Q: What does r2SCAN meta-GGA give for the (10-10) surface of Ru5Rh (space group No. 155) (5.4 Å thick)?
A: The density of states within about 0.2 eV of the Fermi level is 1.510 states/eV per atom.

Q: What does DFT-LDA give for the neutral O_i defect in AsP (space group No. 156) (36-atom simulation cell)?
A: The density of states within about 0.4 eV of the Fermi level is 0.192 states/eV per atom.

Q: What does DFT (PBEsol) give for the (100) surface of Ca2Ni2Ga3 (space group No. 12) (13.4 Å thick)?
A: The density of states within about 0.2 eV of the Fermi level is 0.584 states/eV per atom.

Task: estimate the DFT (PBEsol) result for the Ca_Ti defect in α-PbO2-type titanium dioxide (site fraction 1/8).
Answer: substitution energy 5.52 eV

Task: estimate the r2SCAN+D3(BJ) result for the Na_Ca defect in cubic pyrochlore calcium pyroniobate (site fraction 1/8).
Answer: calculated widest gap near the Fermi level 2.090 eV and calculated gap between filled and empty levels 0.255 eV
In experiments on undoped Ca2Nb2O7 (phase not stated), the band gap is 4.3 eV (powder).

Q: What does r2SCAN+D3(BJ) give for Ta2CdBr6 (space group C2/m)?
A: The mean distance from Ta to its 6 nearest neighbours is 2.705 Å.

Task: estimate the MS2 result for the (101) surface of tetragonal diiron boride (4.8 Å thick) (remark: doubtful: it includes the strain energy of another functional's geometry).
Answer: surface energy 2.84 J/m²

Task: estimate the TM result for the neutral B_i defect in LaY2InO (space group No. 123) (30-atom simulation cell).
Answer: density of states within about 0.4 eV of the Fermi level 0.611 states/eV per atom

Task: estimate the DFT (PBEsol) result for Y6Rh5Ga (space group No. 12).
Answer: density of states within about 0.4 eV of the Fermi level 0.546 states/eV per atom

Q: What does DFT (PBEsol) give for Hf4Ti2PdSb (space group Pm)?
A: The longitudinal speed of sound in a polycrystal is 4.259 km/s, the transverse speed of sound in a polycrystal is 2.262 km/s and the elastic Debye temperature is 282.9 K.

Task: estimate the DFT (PBEsol) result for ReFe (space group No. 51).
Answer: density of states within about 0.4 eV of the Fermi level 0.979 states/eV per atom

Q: What does MS1 give for the (110) surface of Ti2ZnAl (space group No. 123) (5.9 Å thick)?
A: The density of states within about 0.2 eV of the Fermi level is 1.123 states/eV per atom.

Q: What does HSE06 hybrid DFT give for Fr3YLu2S6 (space group No. 12)?
A: The shear modulus (Hill average) is 27.55 GPa, the Young's modulus (Hill average) is 68.54 GPa, the energy of mixing from FrLuS2 and FrYS2 in the R-3m structure is 0.543 meV/atom, the Poisson's ratio (Hill average) is 0.244, the longitudinal speed of sound in a polycrystal is 3.628 km/s and the transverse speed of sound in a polycrystal is 2.111 km/s.

Task: estimate the r2SCAN meta-GGA result for the (110) surface of Pd4Cu (space group No. 139) (7.7 Å thick).
Answer: mean distance to the nearest neighbour 2.634 Å, distance between the film's outermost nuclei 5.787 Å and shortest distance between two atoms 2.552 Å

Task: estimate the DFT (PBEsol) result for Na2NiSe2 (space group No. 36).
Answer: mean electron effective mass 0.60 electron masses

Q: What does r2SCAN+rVV10 give for the Po_Te defect (site 1 of 2) in W2S2SeTe (space group No. 156) (site fraction 1/8)?
A: The substitution energy is 0.74 eV.

Q: What does HSE06 hybrid DFT give for the (111) surface of L12 titanium trialuminide (11.4 Å thick) (remark: doubtful: it includes the strain energy of another functional's geometry)?
A: The surface energy is 1.01 J/m².

Q: What does PET-OMAD-S (machine-learned potential) give for the Sr_Bi defect in anti-ThCr2Si2-type La2BiO2 (site fraction 1/5)?
A: The substitution energy is 0.09 eV.

Q: What does HSE06 hybrid DFT give for the neutral V_In defect (next to 5 Pd and 3 Pt) in PtPd3In4 (space group No. 166) (32-atom simulation cell)?
A: The density of states within about 0.4 eV of the Fermi level is 0.289 states/eV per atom.

Task: estimate the r2SCAN+D4 result for the neutral V_F defect (site 1 of 3) in CuZnF5 (space group No. 15) (28-atom cell, chemical potentials of the pure elements) (remark: not the ground state; doubtful: it includes the strain energy of another functional's geometry).
Answer: formation energy 2.05 eV

Q: What does DFT (PBEsol) give for the Sn_Bi defect (next to 2 S and 4 Te) in a sheet of Bi2Sb4S4Te5 (site fraction 1/4) (remark: doubtful)?
A: The net spin moment of the cell is 0.214 μB and the largest spin moment on one atom is 0.030 μB.

Task: estimate the r2SCAN meta-GGA result for the neutral Te_Ag defect (6-fold site) in Pt3Ag3Te8 (space group No. 166) (28-atom simulation cell).
Answer: mean outward shift of the defect site's first shell of neighbours 0.169 Å and largest shift of a host atom 0.207 Å

Task: estimate the N12 result for Ti2Pd2GaSb (space group No. 122) (remark: doubtful).
Answer: hole mass (harmonic mean over directions) 1.144 m_e

Task: estimate the r2SCAN meta-GGA result for Hf6Re2WPt3 (space group Cmmm).
Answer: density 17.19 g/cm³, mean distance to the nearest neighbour 2.832 Å, lattice constant a 4.711 Å, lattice constant b 14.12 Å, lattice constant c 6.427 Å and mean distance from Re to its 8 nearest neighbours 2.824 Å

Task: estimate the PBEsol+DMFT result for the (001) surface of Ta2NiSi2 (space group No. 12) (8.0 Å thick).
Answer: calculated band gap 0.00 eV

Task: estimate the DFT (PBEsol) result for the (110) surface of NaCaP (space group No. 216) (14.2 Å thick).
Answer: electron affinity 2.51 eV

Task: estimate the WC result for Cs2KIrF6 (space group No. 225).
Answer: mean electron effective mass 1.62 electron masses

Task: estimate the HSE06 hybrid DFT result for Au substituting for Pt in Pt2CuGa (space group P4/mmm) (12.5% Au).
Answer: density of states within about 0.4 eV of the Fermi level 0.164 states/eV per atom

Q: What does r2SCAN meta-GGA give for the neutral V_N defect (site 2 of 2) in Zr4N3 (space group No. 12) (42-atom simulation cell)?
A: The density of states within about 0.4 eV of the Fermi level is 0.398 states/eV per atom.

Q: What does DFT (PBEsol) give for MnCo2Ge (space group P4/mmm)?
A: The formation energy is -0.21 eV per atom.
When MnCo2Ge (Fm-3m) is measured, the formation enthalpy is -0.328 eV per atom (give or take 0.031, at 298 K, by direct synthesis calorimetry).

Q: What does PBEsol+DMFT give for TiBiAl2O6 (space group No. 146)?
A: The largest lasting moment of a d shell in the paramagnet is 0.970 μB and the largest instantaneous moment of a d shell is 1.304 μB.

Q: What does DFT (PBEsol) give for Ca2Hf3ZrIr4 (space group C222)?
A: The formation energy is -0.71 eV per atom.